Simulation summary

NbRuN2 (space group P-6) | PBEsol | calculated band gap: 0.00 eV
V2RuCoSi2 (space group R-3m), -1.5% biaxial strain in the (0001) plane | LDA | calculated band gap: 0.00 eV
In$_3$PAsSb (space group Imm2, No. 44), -0.75% (100) biaxial strain | PBE | calculated band gap: 0.00 eV
AlInO$_3$ (space group R3m, No. 160) | HSE06@PBE | calculated band gap: 3.87 eV
ordered WVGe$_{1.5}$Si$_{2.5}$ (space group Pm, No. 6) | SCAN | calculated band gap: 0.00 eV
Rb2ZrWCl6 (space group P-3m1) | PBE | calculated band gap: 0.40 eV
GaCuCd$_4$O$_6$ (space group P2/m, No. 10) | r2SCAN | calculated band gap: 0.00 eV
ReMoW$_2$Te$_8$ (space group Pm, No. 6) | PBE+D3(BJ) | calculated band gap: 0.00 eV
Zn$_5$MgO$_6$ (space group R3, No. 146), +1% (0001) biaxial strain | PBE | calculated band gap: 1.37 eV
antifluorite potassium telluride | HSE06 | calculated band gap: 3.16 eV
LiAlTe2 (space group I-42d) | HSE06 | calculated band gap: 3.18 eV
ordered Ga$_{0.5}$Al$_{0.5}$As$_{0.5}$Sb$_{0.5}$ (space group P3m1, No. 156), ε = +1% along [1$\bar{1}$00], all other strain components zero | PBE | calculated band gap: 0.00 eV
In4GaAl2Sb7 (space group R3m) | PBE+D2 | calculated band gap: 0.00 eV
KLaTi2O6 (space group Amm2), +1% uniaxial strain along [100] | PBE | calculated band gap: 1.82 eV
chalcopyrite ZnSnP2 (space group I-42d) | HSEsol | calculated band gap: 1.44 eV; vs experiment: band gap = 1.69 eV (295 K, band-to-band photoluminescence)
AuCuNiSn (space group Pmn21) | rev-vdW-DF2 | calculated band gap: 0.00 eV
CuSn3O4 (space group P4mm), -0.8% biaxial strain in the (001) plane | r²SCAN+rVV10 | calculated band gap: 0.00 eV
ordered In$_{0.5}$Ga$_{0.25}$Al$_{0.25}$N (space group P3m1, No. 156), +1% (0001) biaxial strain | MS2 | calculated band gap: 0.53 eV
ThCu4Al8 (space group I4/mmm) | r2SCAN | calculated band gap: 0.00 eV
MgSnSTe (space group P4/mmm) | PBEsol | calculated band gap: 0.00 eV
Ge5Si11 (space group Pm), +1% biaxial strain in the (001) plane, other dimensions held | PBE | calculated band gap: 0.51 eV
Zr$_4$CN$_3$ (space group Pm$\bar{3}$m, No. 221), +1.2% (001) biaxial strain | PBE | calculated band gap: 0.00 eV
ordered Sc$_{0.5}$Ga$_{0.5}$N (space group R3m, No. 160) | PBEsol | calculated band gap: 2.02 eV
Ga$_2$AgHf (space group P4/mmm, No. 123), +3% (001) biaxial strain | r2SCAN | calculated band gap: 0.00 eV